compound; symmetry; case; measured; theory; remark; volume [A^3/atom]
BaCaMg; I4mm; -1% biaxial strain in the (110) plane; -; r2SCAN; -; 41.6
GaAl2B2Sb5; R3m; -; -; r2SCAN0; -; 24.2
tetragonal NaSr₂SbO; P4/mmm, No. 123; -; -; vdW-DF-C09; -; 24.0
orthorhombic Ti₂AgAl₃ intermetallic; Cmmm, No. 65; +0.75% (010) biaxial strain; -; EAM (force field); doubtful: it relaxed to a cell whose proportions differ from the given one's by over 8%; 17.5
rhombohedral Al₂B₅N₆P; R3m, No. 160; -1.5% (0001) biaxial strain; -; GFN1-xTB (tight binding); -; 8.3
sphalerite-type cadmium selenide; -; +3% axial strain in the [111] direction; unstrained CdSe (P63mc): volume 28.05 Å³/atom (diffraction); r2SCAN; -; 29.2
tetragonal RuCo₂NiSi₈ (ruthenium cobalt nickel silicide); P4/mmm, No. 123; +1% (001) biaxial strain; -; r2SCAN; -; 13.2
HfNbRuZn; I4/mmm; -; -; r2SCAN; -; 16.6
monoclinic CsRbIn₂I₄ (cesium rubidium indium iodide); C2, No. 5; -; -; LDA; -; 43.5
CaAlSiN3; P21; -; -; HSE06; -; 11.7
trigonal Mg₂HgZnS₄ (magnesium mercury zinc sulfide); P3m1, No. 156; at 4 gigapascals; -; OFR2; -; 21.1
Pt2Si; I4/mmm; +1.2% biaxial strain in the (100) plane; unstrained Pt2Si (I4/mmm): volume 15.49 Å³/atom (diffraction); BLYP; -; 16.9